Computed values

CaLa2Cu2O7 [I4/mmm] / r²SCAN / mean atomic volume: 12.2 Å^3/atom
Mn6NbTi5 [Immm] / r²SCAN / mean atomic volume: 13.7 Å^3/atom
Zn2Rh5SiB2 [P4/mbm] / r²SCAN / mean atomic volume: 12.1 Å^3/atom
TiY5As6 [C2/m] / r²SCAN / mean atomic volume: 23.3 Å^3/atom
La2Pd3 [Cmce] / r²SCAN / mean atomic volume: 22.7 Å^3/atom
CeCm2O6 [P-3m1] / r²SCAN / mean atomic volume: 13.3 Å^3/atom
Ga2Ni4V3 [P-3m1] / r²SCAN / mean atomic volume: 12.1 Å^3/atom
Au2NbTi3C2 [P3m1] / r²SCAN / mean atomic volume: 14.1 Å^3/atom
MgCuNa2F6 [P21/c] / r²SCAN / mean atomic volume: 11.3 Å^3/atom
TaTiCrO6 [P-31c] / r²SCAN+U / mean atomic volume: 10.6 Å^3/atom
Ag2YGe2 [I4/mmm] / r²SCAN / mean atomic volume: 19.6 Å^3/atom
NpY2Na3Se6 [C2/m] / r²SCAN+rVV10 / mean atomic volume: 25.6 Å^3/atom
Zr3NiC [Cmcm] / r²SCAN / mean atomic volume: 16.8 Å^3/atom
Na2S2O8 [P-1] / r²SCAN / mean atomic volume: 12.8 Å^3/atom; vs experiment: volume = 12.66 Å³/atom (150 K, diffraction)
PdMgCe [P-62m] / r²SCAN / mean atomic volume: 23.3 Å^3/atom; vs experiment: volume = 23.25 Å³/atom (diffraction)
NiFe2U [P4/mmm] / r²SCAN / mean atomic volume: 13.6 Å^3/atom